Computed values

In the lab, MnBr2 (P-3m1) shows a = 3.873, c = 6.272 Å. MnBr2 [P-3m1, no. 164] was studied in optB88-vdW, where its cell length a equals 3.851 Å and its c-axis lattice parameter equals 6.218 Å.

Within B3LYP, Pb2Nb2O15Se4 [C2/c, no. 15] is found to have a calculated lowest direct bandgap of 4.49 eV.

In experiments on BiTeCl (P63mc), a = 4.241 Å. BiTeCl [P63mc, no. 186] was studied in rev-vdW-DF2, where its cell length a equals 4.270 Å and its c-axis lattice parameter equals 12.580 Å.

In the lab, Ni3S4 (Fd-3m) shows a volume of 15.10 Å³/atom (diffraction). spinel Ni3S4 was studied in PET-OMATPES (a learned potential that was trained on r²SCAN), at its own relaxed structure and not DFT's, where its average volume per atom equals 14.8 Å^3/atom.

Within r²SCAN+rVV10, NiLuSi3 [Cmmm, no. 65] is found to have a cohesive energy (Ec) of 5.48 eV atom⁻¹.

Within vdW-DF3-opt2, rhombohedral Sm (remark: 4f moments left out) is found to have a magnetization M of 0.00 μB per atom.

Experiment gives AuCu3 (Pm-3m) a volume of 13.08 Å³/atom (diffraction). Within r²SCANh, L12 AuCu3 [Pm-3m, no. 221] is found to have an average volume per atom of 13.0 Å^3/atom.

Within DFT (LDA), WB4 [P63/mmc] is found to have an average volume per atom of 8.0 Å^3/atom.

In experiments on SnVNi2 (Fm-3m), the volume is 13.74 Å³/atom (diffraction). Within DFT-PBEsol, full-Heusler SnVNi2 is found to have an average volume per atom of 13.3 Å^3/atom.

Within DFT-r2SCAN, Ba6SbB3S12 [P21/c, no. 14] is found to have a calculated lowest direct bandgap of 2.88 eV.

As measured, Ni4B3 (Pnma) has a = 11.954, b = 2.982, c = 6.568 Å (diffraction, on the paper's own axes). Within vdW-DF3-opt2, Ni4B3 [Pnma, no. 62] is found to have a cell length a of 11.906 Å, a length of lattice vector b of 2.991 Å and a c-axis lattice parameter of 6.549 Å.

Experimentally, Co3Nb (C15, Fd-3m) has a saturation moment per atom of 0.128 μB. Co3Nb [P63mc, no. 186] was studied in PBE0 (remark: in its own antiferromagnetic order), where its magnetization M equals 0.00 μB per atom.